Simulation summary

| Crystal | Symmetry | System | Theory | Remark | Result | experimental value |
|---|---|---|---|---|---|---|
| Co2RhHf3 | #123 | - | DFT (PBEsol) | - | lattice constant a 3.136 Å; unit cell dimension c 9.563 Å | - |
| Zr12AgAl3 | P4/mmm | neutral Al-on-Zr antisite (site 5 of 5), 32-atom cell, from the pure elements | DFT (PBEsol) | - | formation enthalpy -0.01 eV | - |
| VMo3S5Se3 | #156 | neutral Mo monovacancy (v_Mo) (site 3 of 3), 36-atom cell | HSE06+D3(BJ) | doubtful: the cells may be in different spin or electronic states, so their differences needn't come from the stated change | electronic DOS in a window of about ±0.4 eV centered on the Fermi energy 0.136 states/eV per atom; spin polarization around the Fermi energy -5.68 %; total spin magnetic moment of the cell 3.737 Bohr magnetons | - |
| NbCrTe5 | P21/m | (010) surface, 5.7 Å film | HSE06 hybrid DFT | - | maximum spin magnetic moment on a single atom 3.689 Bohr magnetons | - |
| HfO2 | Pca21 | - | HSE06 hybrid DFT | - | calculated largest energy gap near the Fermi level 6.084 eV; calculated electronic gap between occupied and empty levels 6.084 eV | HfO2 (P21/c): band gap 5.9 eV |
| Hg5S2Te3 (100) surface | #119 | 4.4 Å film | DFT-LDA | doubtful: the cells may differ in a second way, such as a distortion that only some of them made, so their differences needn't come from the stated change | calculated band-gap energy 0.78 eV | - |
| LaZnSi | P63/mmc | neutral La vacancy, 24-atom cell, from the pure elements | PET-MAD-S 1.6 (machine-learned potential) | - | formation enthalpy 3.34 eV | - |
| ZnHgCdS3 | #4 | - | r2SCAN+D3(BJ) | - | electron band mass 0.14 m_0 | - |
| PbAgCuTe3 | #1 | - | PET-MAD-S 1.6 (machine-learned potential) | - | atomic volume 32.3 Å³/atom | - |
| SnZnBa2 (010) surface | #11 | 14.4 Å film | r2SCAN meta-GGA | - | mean nearest-neighbour distance 3.150 Å; z_max − z_min of the slab's atomic positions 12.26 Å; shortest nearest-neighbor distance 2.800 Å | - |
| GaInSSe | #8 | ultrathin sheet, 3 layers | r2SCAN+D3(BJ) | - | electron band mass 0.38 m_0 | - |
| HfRb2F6 | #164 | - | PET-MAD-S 1.6 (machine-learned potential) | - | atomic volume 17.0 Å³/atom | volume 17.43 Å³/atom (diffraction) |
| CuRb3Cs2Sb2 | #160 | - | DFT (PBEsol) | - | alloy formation enthalpy from the R-3m parent compounds Cs5CuSb2 and Rb5CuSb2 -10.32 meV atom⁻¹; hole eff. mass (directional harmonic avg.) 0.989 m_0 | - |
| Ga5Cu6Hf3 | #12 | neutral Hf monovacancy (VHf) (17-fold site), 28-atom cell, from the pure elements | r2SCAN+SOC | doubtful: it includes the strain energy of another functional's geometry | formation enthalpy 3.02 eV | - |
| Al3InAs3Sb | #8 | - | mBEEF | - | hole eff. mass (directional harmonic avg.) 0.217 m_0 | - |
| Cu3Ba2O5 (010) surface | #71 | 7.9 Å film | r2SCAN meta-GGA | - | electronic DOS in a window of about ±0.2 eV centered on the Fermi energy 0.451 states/eV per atom | - |